At the an optimally tuned hybrid (PBE-based, with a spin-orbit correction) level, Ge2SeS (space group P21/m) shows a calculated smallest vertical gap minus fundamental gap at the optimally tuned hybrid level of 0.03 eV. According to r2SCAN+rVV10, PdTa2Se5 (space group Cmcm) has a total magnetic moment per atom of 0.0 μB/atom. According to HSE06, orthorhombic ZnGeN2 has a cell volume per atom of 11 Å^3/atom. Experiment gives it a volume of 11.40 Å³/atom (diffraction). At the r2SCAN+rVV10 level, W shows a cell volume per atom of 16 Å^3/atom. In experiments on it, the volume is 15.85 Å³/atom (diffraction). At the RPBE level, the (01-12) surface of Sr3MnTi2O9 (space group P-3m1) shows a ΔE_ads of undissociated N2 at the RPBE level of -0.12 eV. At the r2SCAN+rVV10 level, Hg3TlSe2 (space group C2/m) shows a crystallographic density D_x of 9.70 g/cm^3, a formation energy with respect to competing phases of 46 meV/atom and a cohesion energy of 1.87 eV atom⁻¹. According to r2SCAN, a (001)-oriented surface of Pt5Mg3 (space group Cmmm) has a surface formation energy of 1.7 J m⁻². According to r2SCAN+rVV10, CoNd2Sb4 (space group P-4m2) has a G of 39 GPa and a Young's modulus E of 98 GPa.